crystal & space group & functional & room-temperature resistivity [μΩ cm] & experiment \\
\hline
CaMg$_2$Au$_4$ & #139 & PBEsol + SOC & 12.0 & - \\
CrB-type CaSi & - & r²SCAN & 37.0 & resistivity 61.8 μΩ cm (CrB type, 300 K, four-point van der Pauw) \\
Ba$_2$Mg$_5$Zn$_5$ & #47 & r²SCAN & 27.0 & - \\
CoPt$_8$ & #139 & GGA-PBEsol & 9.9 & - \\
Y$_2$FeRu$_3$ & #166 & GGA-PBEsol & 45.0 & - \\
Pt$_5$AlP & #123 & r²SCAN & 21.0 & - \\